DFT results

Formula  Symmetry  System  Theory  Remark  Highest-frequency Γ mode without LO–TO splitting [1/cm]  measured
zinc cobalt boride ZnCoB  P4/nmm, #129  -  PBEsol  without LO-TO splitting  578  -
Mg2AsP7  P1, #1  -  r2SCAN  without LO-TO splitting  481  -
Li3Cu intermetallic  Pmm2, #25  -  PBEsol  without LO-TO splitting  441  -
CsCN  Pmmn  -  HSE06  without LO-TO splitting  2194  -
Ti5Si  Cmmm  -  PBEsol  doubtful: it relaxed to a cell whose proportions differ from the given one's by over 8%; without LO-TO splitting  303  -
BaCu2TiTe3Se  P1, #1  -  PET-OMat-S (machine-learned potential)  without LO-TO splitting  299  -
hafnium zirconium tin carbide HfZrSnC  P-3m1, #164  -  HSE06  without LO-TO splitting  593  -
RbLiGa2S4  I-4  -  r2SCAN  without LO-TO splitting  366  -
calcium lead telluride Ca4PbTe5  I4/mmm, #139  +1.8% [100]/[001] shear strain  HSE06  without LO-TO splitting  186  -
AuCuHgSnS4  I-4, #82  -  r2SCAN  without LO-TO splitting  326  -
ZrSiN2O  Cc, #9  -  PBEsol  without LO-TO splitting  1006  -
TiV2MoO6  R3  +2.4% biaxial strain in the (11-20) plane  r2SCAN  doubtful; without LO-TO splitting  599  -
bismuth copper oxide BiCuO4  Cmmm, #65  +1% biaxial strain parallel to (001)  HSE06  without LO-TO splitting  694  -
yttrium gallium nitride YGa3N4  Pmm2, #25  -  PBEsol  without LO-TO splitting  677  -
Zn4Te3O  P-43m  -  r2SCAN  without LO-TO splitting  335  -
Cu3SbS4  P-43m, #215  -  PET-OMat-S (machine-learned potential)  without LO-TO splitting  290  Cu3SbS4 (I-42m): highest zone-centre phonon = 340 cm⁻¹ (nanostructure, micro-Raman)